We ran DFT-PBEsol on Hf2Zr4Ga3N3 [P1, No. 1] and found that its DOS within ~0.4 eV of EF is 0.367 states/eV per atom, its arithmetic mean of the Voigt and Reuss shear moduli is 102.1 GPa, its E_VRH is 252.1 GPa, its largest normal-mode wavenumber at the simulation cell's Brillouin-zone center is 550.3 cm-1, its enthalpy of mixing ΔH_mix from the R3m end members Hf2GaN and Zr2GaN is -1.138 meV per atom and its isotropic Poisson ratio (VRH) is 0.235.

We ran hybrid DFT (HSE06) on A15 Fe and found that its DOS within ~0.4 eV of EF is 0.429 states/eV per atom, its spin polarization P close to the Fermi level is -47.99 % and its largest local magnetic moment (spin contribution) is 3.164 Bohr magnetons. Measurements on Fe (γ, Fm-3m) find an ordered moment of 0.7 μB (for Fe, neutron diffraction).

We ran r2SCAN+D3(BJ) on VZr2S6 [P-31m, No. 162] and found that its DOS within ~0.4 eV of EF is 0.354 states/eV per atom, its spin polarization P close to the Fermi level is 85.47 % and its largest local magnetic moment (spin contribution) is 1.167 Bohr magnetons.

We ran r2SCAN+rVV10 on YAgAuIn [I-4m2, No. 119] and found that its DOS within ~0.4 eV of EF is 0.353 states/eV per atom.

When Hf6TaNbAl4 [C2/m] is calculated with vdW-DF-cx, the DOS within ~0.4 eV of EF is 0.803 states/eV per atom.

We ran optB86b-vdW on Hf2SnPtSe8 [P2/m, No. 10] and found that its DOS within ~0.4 eV of EF is 0.271 states/eV per atom.

When Ni6Ga4AlTl [I4/mmm, No. 139] is calculated with DFT (LDA), the DOS within ~0.4 eV of EF is 0.439 states/eV per atom.

When Ba4Cd [P-1, No. 2] is calculated with optB88-vdW, the DOS within ~0.4 eV of EF is 1.342 states/eV per atom.

When Ti2Nb3Fe [R-3m] is calculated with WC, the DOS within ~0.4 eV of EF is 0.933 states/eV per atom.

When Zr8LiPdAg2 [I4/mmm, No. 139] (+1.5% shear strain between [100] and [001]) is calculated with DFT (r2SCAN), the DOS within ~0.4 eV of EF is 0.673 states/eV per atom, the strain energy per atom is 0.846 meV per atom and the τ is 0.881 GPa.

We ran DFT (LDA) on Mg2PdZn [Immm, No. 71] and found that its DOS within ~0.4 eV of EF is 0.307 states/eV per atom.

We ran DFT-PBEsol on Ti8PbGe3 [Imm2, No. 44] (at 7.5 GPa) and found that its DOS within ~0.4 eV of EF is 0.777 states/eV per atom.

We ran r2SCAN+SOC on cubic perovskite SrFeO3 [Pm-3m, No. 221] and found that its DOS within ~0.4 eV of EF is 0.171 states/eV per atom, its largest local magnetic moment (spin contribution) is 3.369 Bohr magnetons and its maximum absolute site-resolved orbital moment m_orb is 0.014 Bohr magnetons. When it is measured, the ordered moment is 2.7 μB (cubic perovskite, for Fe, 77 K, stoichiometric, helical order).

We ran r2SCAN+rVV10 on PdPtAl4 [P4/mmm, No. 123] (remark: doubtful) and found that its DOS within ~0.4 eV of EF is 0.317 states/eV per atom.

When CaPt3Al2 [P6/mmm, No. 191] is calculated with DFT (r2SCAN) (remark: doubtful), the DOS within ~0.4 eV of EF is 0.249 states/eV per atom.

We ran r2SCAN+D3(BJ) on pyrochlore Lu2V2O7 [Fd-3m, No. 227] (+2.4% uniaxial strain along [110], other dimensions held) and found that its DOS within ~0.4 eV of EF is 0.214 states/eV per atom, its spin polarization P close to the Fermi level is 99.97 %, its largest local magnetic moment (spin contribution) is 0.893 Bohr magnetons, its strain energy per atom is 6.472 meV per atom and its uniaxial stress σ (positive in tension) is 7.654 GPa. In the lab, unstrained Lu2V2O7 (Fd-3m) shows an ordered moment of 0.95 μB (powder, for V, 5 K, SQUID saturation moment per V).

When HfTa2W3C6 [P4/mmm, No. 123] (on the lattice of HfTa2Nb3C6) is calculated with HISS, the DOS within ~0.4 eV of EF is 0.310 states/eV per atom.

We ran DFT (r2SCAN) on Ti4NbS5Se5 [P3m1] and found that its DOS within ~0.4 eV of EF is 0.350 states/eV per atom.

When Ti3CoIr2Al6 [Cmmm, No. 65] (at 20 GPa) is calculated with hybrid DFT (HSE06), the DOS within ~0.4 eV of EF is 0.401 states/eV per atom.

When TiTaC [I4_1md, No. 109] is calculated with hybrid DFT (HSE06), the DOS within ~0.4 eV of EF is 0.414 states/eV per atom.

We ran r2SCAN+SOC on V3Re2WP6 [P-31m] and found that its DOS within ~0.4 eV of EF is 0.453 states/eV per atom and its enthalpy of mixing ΔH_mix from the P-3m1 end members VWP2 and VReP2 is -9.045 meV per atom.

When SrCuO2 [Cmmm, No. 65] is calculated with DFT-PBEsol, the DOS within ~0.4 eV of EF is 0.210 states/eV per atom.

When HfNb5C3N3 [P3m1, No. 156] is calculated with DFT (r2SCAN), the DOS within ~0.4 eV of EF is 0.310 states/eV per atom.

We ran hybrid DFT (HSE06) on Ce4Mn4SiGe3 [I4mm] (at 5 GPa) and found that its DOS within ~0.4 eV of EF is 0.707 states/eV per atom.

We ran DFT-PBEsol on InSb [Cmcm, No. 63] (+3.6% biaxial strain in the (010) plane) and found that its DOS within ~0.4 eV of EF is 0.425 states/eV per atom, its strain energy per atom is 17.57 meV per atom and its mean biaxial stress (tension positive) is 2.111 GPa.

We ran HSE06+D3(BJ) on Hf3Se2 [I4/mmm] and found that its DOS within ~0.4 eV of EF is 0.273 states/eV per atom.

We ran DFT-PBEsol on Mg2CuAgSb2 [P-4m2, No. 115] and found that its DOS within ~0.4 eV of EF is 0.141 states/eV per atom, its arithmetic mean of the Voigt and Reuss shear moduli is 29.20 GPa, its E_VRH is 77.00 GPa, its largest normal-mode wavenumber at the simulation cell's Brillouin-zone center is 224.0 cm-1, its enthalpy of mixing ΔH_mix from the F-43m end members MgAgSb and MgCuSb is 4.829 meV per atom and its isotropic Poisson ratio (VRH) is 0.318.

We ran DFT-PBEsol on Hf8Rh2AgAu [I4/mmm] (-2% biaxial strain in the (110) plane) and found that its DOS within ~0.4 eV of EF is 0.604 states/eV per atom, its strain energy per atom is 10.31 meV per atom and its mean biaxial stress (tension positive) is -4.323 GPa.

When ordered La2Al2Se0.5S0.5 [C2/m, No. 12] is calculated with HISS, the DOS within ~0.4 eV of EF is 0.297 states/eV per atom, the arithmetic mean of the Voigt and Reuss shear moduli is 50.79 GPa, the E_VRH is 122.8 GPa, the largest normal-mode wavenumber at the simulation cell's Brillouin-zone center is 419.4 cm-1, the enthalpy of mixing ΔH_mix from the R-3m end members La2Al2Se and La2Al2S is 2.436 meV per atom and the isotropic Poisson ratio (VRH) is 0.209.

When Ti6Mn4CoPd [I4/mmm] is calculated with DFT (r2SCAN), the DOS within ~0.4 eV of EF is 0.729 states/eV per atom.

When MgCu4P2 [P4_2/mnm, No. 136] (-2.4% biaxial strain in the (001) plane, other dimensions held) is calculated with HSE03, the DOS within ~0.4 eV of EF is 0.091 states/eV per atom, the strain energy per atom is 12.15 meV per atom and the mean biaxial stress (tension positive) is -6.223 GPa.

We ran vdW-DF2 on Zr3Nb2MoN6 [P3m1, No. 156] and found that its DOS within ~0.4 eV of EF is 0.460 states/eV per atom.